{"compound": "LiC2HO2", "space_group": "P-1", "system": "+3% axial strain in the [100] direction", "method": "r2SCAN", "distance from Li to its farthest first-shell neighbor [Å]": 2.005, "average Poisson strain [%]": -0.673}
{"compound": "Ta2GeSi3", "space_group": "P4/nmm", "method": "PBEsol", "formation enthalpy [eV/atom]": -0.44}
{"compound": "Sn2GeSi", "space_group": "Pmm2", "method": "PBEsol", "formation enthalpy [eV/atom]": 0.11}
{"compound": "Rb2LiLuF6", "space_group": "Fm-3m", "method": "r2SCAN", "effective mass of electrons [m₀]": 0.50}
{"compound": "In2AlBSb4", "space_group": "Amm2", "method": "LDA", "remark": "doubtful: it includes the strain energy of another functional's geometry", "formation enthalpy [eV/atom]": 0.18}
{"compound": "SiC", "space_group": "P-6m2", "system": "-1% axial strain in the [0001] direction", "method": "HSE12", "theoretical direct gap E_g,dir [eV]": 3.052, "observed": "unstrained SiC (3C, F-43m): smallest direct gap 6.0 eV (298 K)"}
{"compound": "Cs2K2AuCl3", "space_group": "P4/mmm", "method": "BEEF-vdW", "compression modulus [GPa]": 12}
{"compound": "BSi2P", "space_group": "I-42d", "system": "at 8 GPa", "method": "r2SCAN", "V/N [Å³/atom]": 14.4}
{"compound": "Sr2RuH6", "space_group": "Fm-3m", "system": "+2% biaxial strain in the (001) plane", "method": "mBEEF", "V/N [Å³/atom]": 12.9, "observed": "unstrained Sr2RuH6 (Fm-3m): volume 12.19 Å³/atom (diffraction)"}
{"compound": "Ag2SbGaO4", "space_group": "P-3m1", "method": "PBEsol", "V/N [Å³/atom]": 13.9}
{"compound": "CsRb5Au2Br4", "space_group": "C2/m", "system": "-0.5% biaxial strain in the (001) plane", "method": "PBEsol", "theoretical direct gap E_g,dir [eV]": 3.211}
{"compound": "FePt2Ni", "space_group": "P4/mmm", "system": "biaxially strained by -0.5% in the (001) plane", "method": "r2SCAN+rVV10", "density of states within about 0.2 eV of the Fermi energy [states/eV per atom]": 0.597, "average Fermi velocity [10⁵ m/s]": 4.349, "electron spin polarization in an energy window around E_F [%]": -54.18, "max. atomic spin moment m_s [Bohr magnetons]": 3.441}
{"compound": "CaGeO3 perovskite", "space_group": "Pnma", "system": "+1% uniaxial strain along [001]", "method": "r2SCAN+D3(BJ)", "lowest q = 0 optical phonon frequency ν_opt (minus sign if imaginary) [cm-1]": 149.4, "relative permittivity ε_r (electronic contribution, averaged over directions)": 4.060, "long-wavelength index of refraction (isotropic average)": 2.015}
{"compound": "MgS", "space_group": "F-43m", "method": "r2SCAN", "theoretical direct gap E_g,dir [eV]": 4.154}
{"compound": "HfSSe", "space_group": "P3m1", "system": "biaxially strained by -1% in the (0001) plane", "method": "HSE12s", "theoretical direct gap E_g,dir [eV]": 1.816}
{"compound": "RuPt", "space_group": "P-3m1", "system": "using the RuNi cell parameters", "method": "HSE06", "theoretical band-gap energy [eV]": 0.00}
{"compound": "VCrC", "space_group": "P3m1", "method": "r2SCAN", "formation enthalpy [eV/atom]": -0.28}
{"compound": "Ti4Si3Pt", "space_group": "Cmmm", "method": "vdW-DF3-opt1", "formation enthalpy [eV/atom]": -0.69}
{"compound": "V2Ta", "space_group": "P-3m1", "system": "on the lattice of V2W", "method": "TM", "density of states within about 0.2 eV of the Fermi energy [states/eV per atom]": 1.484, "average Fermi velocity [10⁵ m/s]": 3.056}
{"compound": "HfRuIrSi2", "space_group": "I-4m2", "method": "r2SCAN", "theoretical band-gap energy [eV]": 0.00}
{"compound": "MgCu2SiS2Se2", "space_group": "Fmm2", "method": "r2SCAN", "shear modulus (VRH average) [GPa]": 29.23, "Young's modulus (Voigt–Reuss–Hill average) [GPa]": 77.41, "Poisson's ratio (Hill)": 0.324, "polycrystalline longitudinal elastic wave velocity v_l [km s⁻¹]": 5.212, "shear sound speed (polycrystalline) [km s⁻¹]": 2.657}
{"compound": "Pt3Zn2Sb", "space_group": "P-3m1", "method": "PBEsol", "density of states within about 0.2 eV of the Fermi energy [states/eV per atom]": 0.313, "shear modulus (VRH average) [GPa]": 34.62, "Young's modulus (Voigt–Reuss–Hill average) [GPa]": 96.20, "single-crystal elastic constant C11 [GPa]": 255.5, "single-crystal elastic constant C12 [GPa]": 139.5, "single-crystal elastic constant C13 [GPa]": 131.2}
{"compound": "ZnSnAs2", "space_group": "P-4m2", "method": "PBEsol", "structural energy difference relative to the I-42d form [meV atom⁻¹]": 4.32}
{"compound": "NbIr2", "space_group": "I4/mmm", "method": "BLYP", "formation enthalpy [eV/atom]": -0.28}
{"compound": "Nb5Ru3", "space_group": "P4/mmm", "method": "r2SCAN", "density of states within about 0.2 eV of the Fermi energy [states/eV per atom]": 1.101}
{"compound": "CaClI", "space_group": "C2/m", "system": "under an applied pressure of 1 GPa", "method": "PBEsol+D3", "remark": "without LO-TO splitting", "highest optical phonon frequency at Γ [cm-1]": 254}
{"compound": "TaNb3Au2", "space_group": "Amm2", "method": "PET-OMAD-S (machine-learned potential)", "lowest q = 0 optical phonon frequency ν_opt (minus sign if imaginary) [cm-1]": 67.87}
{"compound": "IrCu3", "space_group": "P63/mmc", "method": "PBEsol", "remark": "without LO-TO splitting", "highest optical phonon frequency at Γ [cm-1]": 259}
{"compound": "In2Te5", "space_group": "I4/m", "method": "PBEsol", "remark": "doubtful", "static dielectric constant κ": 24.6}
{"compound": "CsAlSi", "space_group": "P-6m2", "method": "PET-OMAD-S (machine-learned potential)", "remark": "without LO-TO splitting", "highest optical phonon frequency at Γ [cm-1]": 417}
{"compound": "ScInSe2", "space_group": "P63/mmc", "method": "r2SCAN", "remark": "without LO-TO splitting", "highest optical phonon frequency at Γ [cm-1]": 294}
{"compound": "TaAsO5", "space_group": "P4/n", "method": "PBEsol", "shear modulus (VRH average) [GPa]": 62.98, "Young's modulus (Voigt–Reuss–Hill average) [GPa]": 145.4, "single-crystal elastic constant C11 [GPa]": 187.7, "single-crystal elastic constant C12 [GPa]": -39.68, "single-crystal elastic constant C13 [GPa]": 41.32, "single-crystal elastic constant C44 [GPa]": 52.87}